ordered Cd0.6Hg0.2Zn0.2Te (Cm)
functional: GGA-PBEsol
cell volume per atom: 33 Å³ per atom

Ca2OsH6 (Fm-3m)
functional: PET-MAD-S 1.6 (machine-learned potential)
cell volume per atom: 10 Å³ per atom

La3Rh3Sn2Sb (Amm2)
functional: GGA-PBEsol
cell volume per atom: 22 Å³ per atom

cubic scandium nitride
functional: PET-OMat-S (machine-learned potential)
cell volume per atom: 12 Å³ per atom
measured: volume 11.46 Å³/atom (diffraction)

ordered TiPtSi0.25Ge0.75 (P-43m)
functional: GGA-PBEsol
cell volume per atom: 17 Å³ per atom

columbite-type tin dioxide
functional: MACE-MPA-0+D3(BJ) (machine-learned potential)
cell volume per atom: 12 Å³ per atom
measured: SnO2 (P42/mnm): volume 11.92 Å³/atom (diffraction)

HgCd2S2Se (P3m1)
functional: GGA-PBEsol
cell volume per atom: 26 Å³ per atom

yttrium niobate (P2/c)
functional: SevenNet-l3i5 (machine-learned potential)
cell volume per atom: 13 Å³ per atom
measured: YNbO4 (C2/c): volume 12.22 Å³/atom (diffraction)

t-zirconia
functional: SevenNet-l3i5 (machine-learned potential)
cell volume per atom: 12 Å³ per atom
measured: volume 11.13 Å³/atom (diffraction)

ordered W0.75Mo0.25Te0.5Se1.5 (Pm)
functional: PBE+D3(BJ)
cell volume per atom: 22 Å³ per atom

CoPtPd4Ni2 (R3m)
functional: EAM (force field)
cell volume per atom: 14 Å³ per atom

disilicon dinitride oxide (Cmc21)
functional: PBEsol+D3
cell volume per atom: 12 Å³ per atom
measured: volume 11.70 Å³/atom (diffraction)

In2GaP2As (Imm2)
functional: MACE-MPA-0+D3(BJ) (machine-learned potential)
cell volume per atom: 25 Å³ per atom

barium disulfide (C2/c)
functional: MACE-MPA-0+D3(BJ) (machine-learned potential)
cell volume per atom: 29 Å³ per atom
measured: volume 29.04 Å³/atom (diffraction)

ordered Si0.125Ge0.875 (P-43m)
functional: GGA-PBE
cell volume per atom: 23 Å³ per atom

niobium nitride (I41md)
functional: AM05
cell volume per atom: 11 Å³ per atom
measured: NbN (Fm-3m): volume 10.47 Å³/atom (diffraction)

BiSbS3 (R3m)
functional: PBE+D3(BJ)
cell volume per atom: 25 Å³ per atom

Cu4Zn2ZrGeS8 (Amm2)
functional: GGA-PBEsol
cell volume per atom: 19 Å³ per atom

ordered ZnSi0.25Ge0.75N2 (P1)
functional: MACE-MPA-0 (machine-learned potential)
cell volume per atom: 12 Å³ per atom

HfWO5 (Pm)
functional: GGA-PBE
cell volume per atom: 14 Å³ per atom

trigonal lithium niobate
functional: DFT-LDA
cell volume per atom: 10 Å³ per atom
measured: volume 10.62 Å³/atom (293 K, diffraction)

ordered YPtSn0.5Ge0.5 (P-4m2)
functional: SCAN
cell volume per atom: 23 Å³ per atom

NaBiSn2O6 (R3)
functional: GGA-PBEsol
cell volume per atom: 13 Å³ per atom

PdAuSn2 (P-3m1)
functional: GGA-PBE
cell volume per atom: 22 Å³ per atom